Calculated properties

1. VMnCa$_{2}$O$_{6}$ (P4/mmm, tetragonal): DFT (PBEsol) formation energy -2.6 eV per atom
2. Sn$_{2}$CuAu (P3m1, trigonal): CHGNet 0.3.0 (machine-learned potential) volume 22 Å³ per atom
3. MgLiH$_{2}$ (P4/mmm, tetragonal): LAK density of states within about 0.2 eV of the Fermi level 0.197 states/eV per atom, mean Fermi velocity 6.736 10⁵ m/s
4. GaInO$_{3}$ (Cm, monoclinic), +3% biaxial strain in the (100) plane, other dimensions held: DFT (PBE) (remark: doubtful) hole mass (harmonic mean over directions) 4.870 m_e
5. MnCdO$_{2}$ (P3m1, trigonal): DFT (PBEsol) density of states within about 0.4 eV of the Fermi level 0.167 states/eV per atom, spin polarisation near the Fermi level 66.18 %, largest spin moment on one atom 4.350 μB
6. Nb$_{3}$Ta$_{2}$C$_{2}$N$_{3}$ (Amm2, orthorhombic), +2% biaxial strain in the (001) plane, other dimensions held: r2SCAN meta-GGA density of states within about 0.2 eV of the Fermi level 0.504 states/eV per atom, mean in-plane stress, positive in tension 14.84 GPa
7. TiNbTaN$_{3}$ (Amm2, orthorhombic): SevenNet-0 (machine-learned potential) shear modulus (Hill average) 146.0 GPa, Young's modulus (Hill average) 378.9 GPa, Poisson's ratio (Hill average) 0.298, longitudinal speed of sound in a polycrystal 7.349 km/s, transverse speed of sound in a polycrystal 3.943 km/s, elastic Debye temperature 594.5 K [measured: TiNbTaN3 (alloy, Fm-3m): Debye temperature = 673 K (calorimetric, T^3 term of low-temperature heat capacity)]
8. TiAl$_{2}$PbO$_{6}$ (I-42m, tetragonal), at 10 GPa: AM05 mean electron effective mass 1.37 electron masses